| compound | space group | system | experiment | functional | remark | result |
|---|---|---|---|---|---|---|
| matlockite PbFCl | - | - | volume 20.40 Å³/atom (diffraction) | r²SCAN | - | V/N 20 A^3/atom |
| CsCl-type ScRh | - | - | - | PET-OMAD-S (machine-learned potential) | - | K0 139 GPa |
| cubic boron monoarsenide | F4̄3m | at 12 GPa | BAs (cubic, F-43m) at ambient pressure: bulk modulus 148 GPa | PBEsol | - | K0 188 GPa |
| zinc-blende Si₀.₅Ge₀.₅ | - | - | - | PBE | - | V/N 22 A^3/atom |
| magnesium aluminium oxide spinel | Fd3̄m | - | - | LAK | - | electron band mass 0.39 m0 |
| galena (lead monosulfide) | Fm3̄m | +1.5% biaxial strain in the (111) plane | unstrained PbS (Fm-3m): band gap 0.41 eV (powder, diffuse reflectance) | WC | - | calculated VBM–CBM gap 0.2 eV |
| delafossite copper(I) gallium oxide | R3̄m | at 10 GPa | CuGaO2 (delafossite, R-3m) at ambient pressure: bulk modulus 202 GPa (powder) | PBEsol | - | K0 210 GPa |
| ordered Sc₀.₅Al₀.₅N | R3m | - | - | PBEsol | - | calculated lowest direct bandgap 3.097 eV |
| zinc silicon nitride (ZnSiN₂) | P3m1 | at 3 GPa | - | PET-OMAD-S+D3(BJ) (machine-learned potential) | - | V/N 10 A^3/atom |
| HgTe | F-43m | - | formation enthalpy -7.6 kcal/mol, or -0.165 eV/atom (298 K) | PET-MAD-S 1.6 (machine-learned potential) | - | heat of formation -0.2 eV per atom |
| Ta₂WIr | P4/mmm | - | - | r²SCAN | - | density of states N(E) averaged over approximately EF ± 0.2 eV 0.584 states/eV per atom; isotropic shear modulus μ (Hill approximation) 91.69 GPa; modulus of elasticity (Hill average) 247.5 GPa; elastic stiffness constant C11 375.3 GPa; elastic stiffness constant C12 255.6 GPa; elastic stiffness constant C13 190.6 GPa |
| rhombohedral Al4C3 | R-3m | at 12 GPa | Al4C3 (R-3m) at ambient pressure: volume 11.42 Å³/atom (diffraction) | PBEsol | - | V/N 11 A^3/atom |
| LiI | Fm-3m | +1% uniaxial strain along [001] | LiI (Fm-3m): highest zone-centre phonon 144 cm⁻¹ (film, far-infrared transmission) | PBEsol | without LO-TO splitting | highest Γ-point phonon frequency 169 1/cm |
| YGa₂ | P6/mmm | -0.75% biaxial strain in the (11-20) plane | - | PBEsol | doubtful: the average over energy may be far from the value at the Fermi level itself, and can even change the other way | density of states N(E) averaged over approximately EF ± 0.2 eV 0.417 states/eV per atom |
| Nb₂Mo₃ | R3̄m | - | - | r²SCAN | - | heat of formation -0.1 eV per atom |
| B₂AsSb | R3m | +3% biaxial strain in the (11-20) plane | - | PET-MAD-S 1.6 (machine-learned potential) | - | average κL at 300 K 209.4 W m⁻¹ K⁻¹; 300 K lattice thermal conductivity (LTC) transverse to the c axis 251.7 W m⁻¹ K⁻¹; c-axis phonon thermal conductivity κph at T = 300 K 124.6 W m⁻¹ K⁻¹; direction-averaged lattice contribution to the thermal conductivity at 300 K with every element isotopically pure 260.6 W m⁻¹ K⁻¹ |
| ScTiN₂ | P4/mmm | 1 + 1 superlattice | - | PBEsol | - | electron mean free path λ (300 K) 6.361 nm |
| zinc-blende cadmium(II) telluride | F4̄3m | +2.25% biaxial strain in the (111) plane | unstrained CdTe (F-43m): volume 34.01 Å³/atom (diffraction) | Stillinger-Weber (force field) | - | V/N 35 A^3/atom |
| elemental potassium (K) | Fm3̄m | - | K (Im-3m): resistivity 6.15 μΩ cm (DC) | PBEsol | - | room-temperature resistivity 5 μΩ·cm |
| GeO2 | I41/amd | - | GeO2 (P42/mnm): volume 9.22 Å³/atom (diffraction) | PBEsol | - | V/N 11 A^3/atom |
| Pt2Si | I4/mmm | at 3 GPa | - | PBE | - | calculated VBM–CBM gap 0.0 eV |
| wurtzite indium mononitride | - | -2.4% biaxial strain in the (0001) plane | unstrained InN (P63mc): volume 15.39 Å³/atom (diffraction) | PBEsol | - | V/N 15 A^3/atom |
| wurtzite cadmium(II) selenide | P6₃mc | - | volume 28.05 Å³/atom (diffraction) | PET-OMat-S (machine-learned potential) | - | V/N 30 A^3/atom |
| ordered W₀.₅Mo₀.₅Si₂ | Cmmm | - | - | PW91 | - | density of states N(E) averaged over approximately EF ± 0.2 eV 0.082 states/eV per atom |